Simulation summary

In the lab, InCl (P213) shows a formation enthalpy of -186.2 kJ/mol (298.15 K). At the r²SCAN+rVV10 level, indium monochloride (P4/nmm, tetragonal) shows a ΔHf of -0.98 eV per atom. At the r2SCAN level, AlLuB2O6 (C2/c, monoclinic) shows a ΔHf of -3.12 eV per atom. At the DFT code (PBEsol) level, HfO2: monoclinic HfO2 with 2 Ta added, and 2 Hf and 1 O removed, in charge state +2, structure b60bf2 shows an energy difference ΔE with respect to the starting configuration of -0.53 eV. According to r2SCAN, a (001) slab of Pd2BaSi (Pmmn, orthorhombic) has a surface energy of 0.53 J/m2. According to r²SCAN+rVV10, SrMnO7N (R3m, rhombohedral) has a ρ of 2.70 g/cm3, a decomposition energy (negative if stable) of 96 meV atom⁻¹ and a cohesive energy of 4.47 eV per atom. At the r2SCAN level, a (001) slab of Pt2CsP2 (C2/m, monoclinic) (same facet, different termination) shows a surface energy of 0.52 J/m2. At the r²SCAN energies of spin-polarised determinants level, the NV defect in the −1 charge state in zinc-blende SiC with one carbon atom each in the side and back positions at a strain of (+2%, +2%, 0%) shows a ΔEST (singlet minus triplet) of 0.054 eV. At the DFT code (PBEsol) level, SiO2: α-quartz with 1 N added and 2 O removed, in charge state +1, structure 54db10 shows an energy difference ΔE with respect to the starting configuration of 0.47 eV. At the r2SCAN level, InIrLu (Pnma, orthorhombic) shows a net magnetic moment μ of 0.00 μ_B/atom. According to vdW-DF-cx, TlSeO2F (P21/m) has a net magnetic moment μ of 0.00 μ_B/atom. At the DFT code (r²SCAN) level, 10^17.6 cm⁻³ Zn-doped GaSb from growth at 500 °C and anion share 0.55 shows a base-10 logarithm of the hole concentration per cm³ of 17.84 and a supersaturation in energy terms of -0.971 eV. At the r2SCAN level, interstitial H (H_i) in Al6ThTb2 (I4_1/amd, tetragonal) (remark: 4f moments left out) shows a binding energy of a single interstitial H atom of -0.18 eV, a relaxation volume of one H interstitial of 3.0 Å3 and a M_tot(host cell + one H atom) − M_tot(host cell) of 0.00 μ_B. According to r2SCAN, BiPd2Dy4Ca (I4/mcm, tetragonal) (remark: 4f moments left out) has a net magnetic moment μ of 0.00 μ_B/atom. According to our DFT code (PBEsol), Si: silicon with 1 B and 2 Zn added, and 1 Si removed, in charge state +1, structure b2821b has an energy difference ΔE with respect to the starting configuration of -2.30 eV. At the r²SCAN (on a learned potential's structures, which DFT didn't relax again where its forces were small, with any size correction from that potential's own relaxations) level, calcite CaCO3 (R-3c) (ion: Ca, by: vacancy, directions: 3) shows a 3D Ca vacancy migration barrier of 1.33 eV. At the r2SCAN level, Nb2Zr3Si3 (P6_3/mcm, hexagonal) shows a ΔHf of -0.86 eV per atom. According to r²SCAN+rVV10, TaAs2 (C2/m) has a net magnetic moment μ of 0.00 μ_B/atom. When BaNb2O6 (C2221) is measured, the band gap is 3.84 eV (powder, diffuse reflectance). According to HSE06, BaNb2O6 (Pbam) has a computed Eg (direct) of 4.63 eV. According to r²SCAN+rVV10, ZrLaAs (I4/mmm, tetragonal) (remark: the magnetic order is undecided) has a net magnetic moment μ of 0.00 μ_B/atom. According to VASP (PBE), the NbC/2.4 nm HfO2/0.4 nm SiO2 gate stack (cap plane: 1 Al + 2 Zr, O-plane vacancies: 3, contact-plane vacancies: 4, 2nd plane: 2 N) has a VT of 0.562 V, a log10 of the gate leakage current density of -6.37 A/cm², a channel charge density of 2.31 10¹²/cm² and an effective work function of the gate electrode (Φm,eff) of 4.76 eV. According to r²SCAN+D4, lutetium oxide fluoride (P4/nmm, tetragonal) has a volume per atom of 12.6 Å3/atom. At the DD-r²SCANH level, Al5Be4B11O28 (P1, triclinic) shows a computed band-gap energy of 10.43 eV. According to r²SCAN+rVV10, VAg3Te4 (P-43m, cubic) has a net magnetic moment μ of 0.00 μ_B/atom. According to r2SCAN, Pd6B (P2/c, monoclinic) has a ΔHf of -0.17 eV per atom.